r2SCAN meta-GGA predicts that CSe₂ (carbon diselenide) (Cmce, #64) (at 4.5 GPa) has a calculated bandgap of 1.44 eV.
r2SCAN meta-GGA predicts that AgCu3O2 (P2) has a me* of 1.65 m0.
In experiments on NiSn (P63/mmc), the volume is 18.18 Å³/atom (diffraction). DFT (PBEsol) gives NiSn (P6/mmm, #191) an atomic volume of 16.8 Å³/atom.
BEEF-vdW predicts that AuPS₂ (Pm, #6) has an atomic volume of 25.2 Å³/atom.
r2SCAN meta-GGA predicts that MgZnSi2Sb3P (P1) (+0.8% uniaxial strain along [001]) has an atomic volume of 26.4 Å³/atom.
PET-OMat-S (machine-learned potential) predicts that ScTiPd2 (P4/mmm) has a GH of 30.93 GPa, a Hill-averaged Young's modulus of 85.50 GPa, a C11 of 144.0 GPa, a C12 of 110.5 GPa, a C13 of 108.5 GPa and a C33 of 144.6 GPa.
r²SCAN+rVV10 gives Nb3WMo4 (P4/mmm) a density of states within about 0.2 eV of the Fermi energy of 0.517 states/eV per atom.
rVV10 predicts that CuC₂N₃ (copper(I) dicyanamide) (Cmcm, #63) (+2% biaxial strain in the (001) plane) has a calculated lowest direct bandgap of 2.399 eV.
In the lab, Ag2HgI4 (I-4) shows a volume of 36.01 Å³/atom (diffraction). GFN1-xTB (tight binding) gives Ag₂HgI₄ (silver tetraiodomercurate) (I4̄2m, #121) an atomic volume of 38.2 Å³/atom.
DFT-LDA gives Pb₂TiS₃Se₃ (P3m1, #156) a C33 of 36.65 GPa, a C44 of 4.12 GPa and a Poisson's ratio (Voigt–Reuss–Hill average) of 0.352.
PET-OMat-S (machine-learned potential) predicts that hexagonal gallium(III) sulfide (+1% biaxial strain in the (11-20) plane) has an energy difference ΔE with respect to the unstrained lattice of 1.114 meV/atom and an avg. in-plane stress (+ = tension) of 0.758 GPa.
DFT (PBEsol) gives MgAg₂GeS₄ (P4̄2m, #111) (remark: doubtful: two programs disagree under PBEsol) a direction-averaged hole mass mh (harmonic mean) of 1.477 m0.